Computed values

Ta₂Mn₃O₈ in I4₁/a; DFT (r2SCAN); spin moment per Mn atom 4.22 μB
Re₂C in P6₃/mmc; HSEsol; G (polycrystalline average) 317 GPa; E_iso 776 GPa; Poisson coefficient ν in the isotropic approximation 0.223; C11 848 GPa; C12 257 GPa; C13 228 GPa
rock-salt LaTe; BEEF-vdW; volume 34.7 A^3/atom; vs expt.: volume = 33.11 Å³/atom (diffraction)
CuMg₂ in Fddd; revPBE+D3; volume 16.7 A^3/atom; vs expt.: volume = 18.22 Å³/atom (diffraction)
EuO in Fm3̄m; rev-vdW-DF2; G (polycrystalline average) 67.7 GPa; E_iso 168 GPa; Poisson coefficient ν in the isotropic approximation 0.238; C11 226 GPa; C12 46.9 GPa; C13 46.9 GPa; vs expt.: C11 = 192 GPa (78 K), C12 = 42 GPa (ultrasonic velocity)
AlO(OH) in Pmn21; r²SCAN+D4; calculated band-gap energy 6.96 eV
chalcopyrite AgAlSe2 in I-42d, on the r2SCAN structure; PBE0; calculated minimum direct band gap 2.95 eV; vs expt.: band gap = 2.7 eV (powder, diffuse reflectance)
KBO2 in R-3c; r²SCANh; volume 14.1 A^3/atom; vs expt.: volume = 14.37 Å³/atom (diffraction)
CdTl₄I₆ in P4/mnc; hybrid DFT (HSE06); volume 40.3 A^3/atom; vs expt.: volume = 37.20 Å³/atom (293 K, diffraction)
KAl3(SO4)2(OH)6 in R-3m; revTPSS; longitudinal wave velocity vl 6.45 km s⁻¹; vT 4.08 km s⁻¹; Debye temperature (ΘD) 611 K
rock-salt SrTe; MS2; incompressibility 35 GPa; vs expt.: bulk modulus = 40 GPa
Ni₁₃Nd₃B₂ in P6/mmm; hybrid DFT (HSE06); volume 13.2 A^3/atom; vs expt.: volume = 13.14 Å³/atom (diffraction)
V₆BaO₁₁ in P6₃/mmc; revPBE+D3; unit-cell parameter a 5.798 Å; cell parameter along the c axis 13.181 Å
Ti₃Nd₂BaO₁₀ in P2₁/m, on the r2SCAN+rVV10 structure; DFT (r2SCAN) (remark: it relaxed far from the starting structure; of the electrons alone, at long wavelengths); refraction index 2.22; double refraction 0.0847
Al₂ZnO₄ spinel; vdW-DF-cx; volume 9.5 A^3/atom; vs expt.: volume = 9.44 Å³/atom (diffraction)
yellow InCl; HSE06+D3; calculated minimum direct band gap 2.58 eV